Simulation summary

formula; space group; case; method; remark; result; observed
Sc2RuIn; P4/mmm; at 1.5 GPa; mBEEF; -; volume 19 Å³ per atom; Sc2RuIn (P4/mmm) at ambient pressure: volume = 19.23 Å³/atom (293 K, diffraction)
CuRuAl2; Fm-3m, cubic; -; DFT-HSE06; -; E_f -0.5 eV/atom; -
InBNP; R3m, rhombohedral; external pressure of 10 GPa; DFT-r2SCAN; -; "lowest q = 0 optical phonon frequency ν_opt (minus sign if imaginary) 142.8 cm⁻¹; average lattice thermal conductivity at 300 K 91.29 W/mK; κ_L perpendicular to c at 300 K 106.3 W/mK; c-axis κ_lat at 300 K 61.31 W/mK; lattice thermal conductivity (κ_xx + κ_yy + κ_zz)/3 at 300 K with one isotope per element 93.16 W/mK"; -
CsKZrF6; P312; -; DFT-PBEsol; -; effective mass of electrons 0.63 m0; -
scheelite-type potassium pertechnetate; -; -; SCAN; -; theoretical band-gap energy 3.7 eV; -
SnZrBr8; P2, monoclinic; -; r2SCAN+D3(BJ); without LO-TO splitting; highest optical phonon frequency at Γ 284 cm⁻¹; -
CdPb4S3Se2; I4mm, tetragonal; -; DFT-HSE06; -; theoretical lowest direct band-gap energy E_dir 1.077 eV; -
Ruddlesden-Popper Fe2Sr3O6; -; -; WC; not the ground state; "DOS within ~0.4 eV of E_F 0.372 states/eV per atom; spin polarisation of the electronic states near the Fermi level -70.07 %; maximum site-projected spin moment 3.538 μB"; -